[r²SCAN] BiCo7O12 in Im-3: net magnetization = 0.10 Bohr magnetons per atom
[PET-OMAD-S (machine-learned potential)] CuIn in Pm-3m: mean atomic volume = 16.7 Å^3/atom
[rVV10] HgGe2Br6 in P-3m1, #164 (remark: doubtful): m_h* (harmonic average over directions) = 1.363 m0
[DFT-LDA] Pb2ZrSnO6 in R3m, #160, P = 2.5 GPa: average electron effective mass = 0.33 m0
[MACE-MPA-0 (machine-learned potential)] Sc3Y2N5 in I4/mmm, #139 (remark: without LO-TO splitting): highest phonon wavenumber at q = 0 (without LO–TO splitting) = 615 1/cm
[MACE-MPA-0 (machine-learned potential)] NbAg3 in Pm-3m (remark: without LO-TO splitting): highest phonon wavenumber at q = 0 (without LO–TO splitting) = 146 1/cm
[r²SCAN] In2O3 (indium oxide) in P3121, #152, +1% (11-20) biaxial strain, out-of-plane dimension fixed: strain energy = 2.380 meV/atom, avg. in-plane stress (+ = tension) = 3.535 GPa
[GGA-PBEsol] Ge2Sb2Te5 (GST) in Cm, #8: formation enthalpy = -0.06 eV atom⁻¹ [measured: Ge2Sb2Te5 (layered tetradymite-like, P-3m1): formation enthalpy = -96.16 kJ/mol (298 K, silver-saturated, extrapolated from 455-505 K, EMF of galvanic cells)]
[GGA-PBEsol] TaNbO5 in P2/m, #10, (001) in-plane biaxial strain of -0.75% (remark: doubtful): m_h* (harmonic average over directions) = 2.029 m0
[GGA-PBE] Na2HgO2 in I4/mmm, #139, (001) in-plane biaxial strain of +1.6%: mean atomic volume = 16.7 Å^3/atom [measured: unstrained Na2HgO2 (I4/mmm): volume = 15.58 Å³/atom (diffraction)]
[HSE06@PBE] NaMg4LaAs4 in P2/m: calculated min. direct gap = 1.447 eV
[GGA-PBE] Li2PtC2 in P-3m1, #164, uniaxially strained by -0.5% along [11-20]: mean atomic volume = 13.6 Å^3/atom
[rev-vdW-DF2] matlockite-type SrFCl in P4/nmm: mean atomic volume = 19.7 Å^3/atom [measured: volume = 19.74 Å³/atom (diffraction)]
[r²SCAN] cubic cesium tin bromide: mean atomic volume = 39.9 Å^3/atom
[revTPSS] TaNbCN in R3m, #160 (remark: doubtful: it includes the strain energy of another functional's geometry): formation enthalpy = -0.91 eV atom⁻¹
[RPBE] Heusler FeCo2Ge in Fm-3m: Fermi velocity averaged over the Fermi surface = 3.454 10⁵ m/s, largest atomic spin magnetic moment = 2.902 μB